Task: estimate the rev-vdW-DF2 result for WMoO5 [I4mm, no. 107] (under 15 GPa pressure) (remark: doubtful: it relaxed to a cell whose proportions differ from the given one's by over 8%).
Answer: atomic volume 14.2 Å³ per atom

Task: estimate the PBE+U result for Lu2Mn3Sb3O14 [C2/m].
Answer: net spin moment 0.64 μB per atom

Q: What does DFT (PBEsol) give for Co2Ti2GeSi [P-6, no. 174] (uniaxially strained by +3% along [0001], zero transverse strain)?
A: The computed bandgap is 0.00 eV.

Task: estimate the r2SCAN meta-GGA result for cesium hexaiodostannate double perovskite.
Answer: min. optical phonon freq. at Γ (imag. as negative) 12.06 1/cm

Task: estimate the DFT (PBE) result for AlGaNP [Pmm2, no. 25] ((001) in-plane biaxial strain of +0.5%).
Answer: unit-cell parameter a 3.527 angstrom, cell length b 3.591 angstrom, lattice constant c 4.922 angstrom, calculated density 3.774 g/cm³, average nearest-neighbor distance ⟨dNN⟩ 2.088 angstrom and minimum first-shell distance around P 2.294 angstrom

Q: What does DFT (PBEsol) give for In2GeSiO7 [Cm, no. 8] ((100) in-plane biaxial strain of -1.6%)?
A: The unit-cell parameter a is 6.695 angstrom, the cell length b is 8.630 angstrom, the lattice constant c is 4.771 angstrom, the calculated density is 5.438 g/cm³, the average nearest-neighbor distance ⟨dNN⟩ is 1.757 angstrom and the minimum first-shell distance around Ge is 1.739 angstrom.

Task: estimate the MACE-MPA-0 (machine-learned potential) result for 4H-silicon carbide (uniaxially strained by +2.4% along [1-100], zero transverse strain).
Answer: energy relative to the unstrained structure 8.555 meV per atom and σ (uniaxial, tension positive) 10.73 GPa

In experiments on unstrained Mo3Sb7 (Im-3m), a = 9.568 Å (polycrystal, diffraction).
Q: What does r2SCAN meta-GGA give for Mo3Sb7 [Im-3m] (+1.5% uniaxial strain along [111])?
A: The unit-cell parameter a is 9.645 angstrom, the calculated density is 8.442 g/cm³, the average nearest-neighbor distance ⟨dNN⟩ is 2.809 angstrom, the minimum first-shell distance around Sb is 2.794 angstrom, the longest Sb–neighbour distance in the first coordination sphere is 3.114 angstrom and the mean transverse strain ε_trans is -0.364 %.

Task: estimate the DFT (PBEsol) result for HfB (hafnium monoboride) [Fm-3m, no. 225] (constrained to the HfC lattice).
Answer: DOS near EF (about ±0.2 eV) 0.483 states/eV per atom, Fermi-surface average of vF 7.369 10⁵ m/s, modulus of rigidity (Hill average) 120.5 GPa, Young's modulus E in the Hill approximation 316.2 GPa, C11 638.4 GPa and C12 101.3 GPa

Q: What does r2SCAN meta-GGA give for HfNbC2 [P4/mmm]?
A: The K0 is 283 GPa.

Task: estimate the DFT (PBEsol) result for B2 CoAl [Pm-3m] (at 5 GPa).
Answer: DOS near EF (about ±0.2 eV) 0.388 states/eV per atom

Q: What does LAK give for a 2D sheet of MoO3 (molybdenum(VI) oxide)?
A: The ionization energy is 8.88 eV.

Task: estimate the PET-OMat-S (machine-learned potential) result for CoCaF4 [Cmmm, no. 65].
Answer: K0 79 GPa

Task: estimate the PBE+U result for GdLiRb2Cl6 [Fm-3m, no. 225].
Answer: unit-cell parameter a 10.53 angstrom

Q: What does r2SCAN meta-GGA give for B6N5P [Cm, no. 8]?
A: The unit-cell parameter a is 9.990 angstrom, the cell length b is 2.656 angstrom, the lattice constant c is 6.420 angstrom, the calculated density is 3.367 g/cm³, the average nearest-neighbor distance ⟨dNN⟩ is 1.598 angstrom and the β (conventional cell) is 106.2 °.

Task: estimate the MACE-MPA-0 (machine-learned potential) result for GeSiCSn [P3m1, no. 156].
Answer: atomic volume 18.7 Å³ per atom